First-principles data

Compound  Space group  System  Theory  Remark  Result  expt.
Ba2ScZrO6  Fm-3m, cubic  -  HSE06  -  density of states N(E) averaged over approximately E_F ± 0.2 eV 0.494 states/eV per atom  -
NaZnSeH  R-3m, rhombohedral  biaxial ε_∥ = -1.5%, (11-20) plane  r2SCAN  without LO-TO splitting  top zone-centre optical mode 1700 cm^-1  -
Ga2Sc2AlN5  R3m  at 9 GPa  PBEsol  without LO-TO splitting  top zone-centre optical mode 741 cm^-1  -
CSi3  Pmmn, orthorhombic  -  LDA+SOC  -  density of states N(E) averaged over approximately E_F ± 0.4 eV 0.108 states/eV per atom  -
RhNiCuAl3  Amm2, orthorhombic  -  PBEsol  -  atomic volume 13.0 A^3/atom  -
wurtzite-stannite MnCu2SiS4  -  -  r2SCAN  -  largest single-site spin moment (m_max) 4.320 Bohr magnetons  ordered moment = 4.1 μB (for Mn, give or take 0.1, at 2 K, by neutron diffraction, on a powder)
TiPt  P2_1/m, monoclinic  -  r2SCAN  -  density of states N(E) averaged over approximately E_F ± 0.2 eV 0.815 states/eV per atom; average Fermi velocity 3.540 10⁵ m/s  -
HfSe2IBr  C2, monoclinic  -  LDA  -  average electron effective mass 0.64 m0  -
TiNbAlC  P-6m2, hexagonal  -  r2SCAN  -  density of states N(E) averaged over approximately E_F ± 0.2 eV 0.339 states/eV per atom  -
Bi3SbS4O4  Amm2, orthorhombic  -  r2SCAN  -  maximum phonon frequency at Γ (simulation cell) 520.8 cm^-1  -
indium sesquioxide  C2/m, monoclinic  -  r2SCAN  -  In-site bond distance averaged over the first neighbor shell 2.255 angstrom  -
ordered Sc0.5Al0.5N  R3m, rhombohedral  biaxial ε_∥ = -3%, (11-20) plane  MVS  -  computed lowest direct bandgap 3.660 eV  -